{"compound": "monoclinic In5GaSb6", "space_group": "C2", "method": "TM", "remark": "doubtful: it includes the strain energy of another functional's geometry", "formation energy [eV per atom]": -0.03}
{"compound": "orthorhombic La3Co (100) surface", "space_group": "Pnma", "system": "3.5-Å-thick slab", "experiment": "bulk La3Co (Pnma): band gap = 0 eV (a metal, no gap)", "method": "DFT-r2SCAN", "computed band gap [eV]": 0.00}
{"compound": "monoclinic Ba3Ga4Si2 (110) surface", "space_group": "C2/m", "system": "16.2-Å-thick slab", "method": "MS-PBEl", "remark": "doubtful: it includes the strain energy of another functional's geometry", "surface energy [J/m²]": 0.74}
{"compound": "Nb2TiSiC4", "space_group": "P3m1", "system": "V substituting for Nb (site 2 of 2), 1 in 8", "method": "DFT-PBEsol", "substitution energy [eV]": 0.07}
{"compound": "ThSi2-type YSi2", "space_group": "I41/amd", "system": "Ta substituting for Y, 5.56% Ta", "method": "DFT-r2SCAN", "mean distance from the doped site to its 12 nearest neighbours [Å]": 2.869, "change in volume per atom [%]": -0.892}
{"compound": "tetragonal W2Rh3Zn", "space_group": "P4/mmm", "method": "r2SCAN+SOC", "density of states within about 0.4 eV of the Fermi level [states/eV per atom]": 0.531}
{"compound": "tetragonal ZrWCoSi2 (100) surface", "space_group": "I-4m2", "system": "5.6-Å-thick slab", "method": "PBEsol+DMFT", "largest lasting moment of a d shell in the paramagnet [μB]": 0.283, "largest instantaneous moment of a d shell [μB]": 1.457, "mass enhancement of the quasiparticles": 1.132}
{"compound": "tetragonal Nb5Ru (110) surface", "space_group": "P4/mmm", "system": "6.8-Å-thick slab", "method": "HISS", "density of states within about 0.2 eV of the Fermi level [states/eV per atom]": 0.898}
{"compound": "trigonal ScInW2O8", "space_group": "P-3m1", "method": "DFT-HSE06", "lattice constant a [Å]": 5.843, "lattice constant c [Å]": 7.571}
{"compound": "In2AuCoSb2", "space_group": "R-3m", "system": "(11-20) surface, 6.7 Å film", "method": "DFT-HSE06", "density of states within about 0.2 eV of the Fermi level [states/eV per atom]": 0.316}
{"compound": "tetragonal AgInTe2", "space_group": "P-4m2", "experiment": "AgInTe2 (chalcopyrite, I-42d): band gap = 0.96 eV", "method": "r2SCANh+SOC", "computed widest gap near the Fermi level [eV]": 0.567, "computed gap between filled and empty levels [eV]": 0.567}
{"compound": "monoclinic Cu4AlGa2BS8", "space_group": "C2", "method": "DFT (LDA)", "remark": "doubtful: it includes the strain energy of another functional's geometry", "energy of mixing from Cu2AlGaS4 and Cu2GaBS4 in the I-4 structure [meV/atom]": 17.61}
{"compound": "BaAu2GaSi", "space_group": "P4/nmm", "system": "neutral Ba vacancy, 30-atom cell, from the pure elements", "method": "DFT (LDA)", "remark": "doubtful: it includes the strain energy of another functional's geometry", "formation energy [eV]": 3.95}
{"compound": "monoclinic ScAu8Ag2 (100) surface", "space_group": "C2/m", "system": "21.4-Å-thick slab", "method": "DFT-HSE06", "remark": "doubtful: it includes the strain energy of another functional's geometry", "surface energy [J/m²]": 0.96}
{"compound": "B2 RuAl", "space_group": "Pm-3m", "system": "Ti(Ru) defect, 1 out of 16", "method": "BEEF-vdW", "density of states within about 0.4 eV of the Fermi level [states/eV per atom]": 0.664}
{"compound": "tetragonal Au4In2SnSb (100) surface", "space_group": "I4/mmm", "system": "11.2-Å-thick slab", "method": "DFT-r2SCAN", "surface energy [J/m²]": 0.49}
{"compound": "monoclinic PtPd6Ag2", "space_group": "C2/m", "method": "DFT-r2SCAN", "shortest distance between two atoms [Å]": 2.755}
{"compound": "tetragonal In2BSb3", "space_group": "I-4m2", "method": "DFT-r2SCAN", "density of states within about 0.4 eV of the Fermi level [states/eV per atom]": 0.122}
{"compound": "Ba2In2O5", "space_group": "C2/c", "system": "Ge substituting for In, 1 in 8", "method": "PET-OMat-S (machine-learned potential)", "substitution energy [eV]": -0.60}
{"compound": "rhombohedral GaGeSe", "space_group": "R-3m", "method": "SCAN+rVV10", "remark": "doubtful: it includes the strain energy of another functional's geometry", "formation energy [eV per atom]": -0.39}
{"compound": "tetragonal Ca2Pd4ZnGe3", "space_group": "P-4m2", "system": "Ag(Pd) defect (site 1 of 3), 1 out of 16", "method": "DFT-r2SCAN", "lattice constant a [Å]": 4.295, "lattice constant c [Å]": 10.18, "mean distance from the doped site to its 4 nearest neighbours [Å]": 2.606, "change in volume per atom [%]": 0.445}
{"compound": "tetragonal Pu2Rh2In", "space_group": "P4/mbm", "method": "DFT-PBEsol", "volume [Å³ per atom]": 20.2}
{"compound": "Si5CGe4", "space_group": "Cm", "method": "PET-MAD-S 1.6 (machine-learned potential)", "formation energy [eV per atom]": 0.19}
{"compound": "tetragonal Ti4CoCu3", "space_group": "I4mm", "method": "DFT-r2SCAN", "formation energy [eV per atom]": -0.10}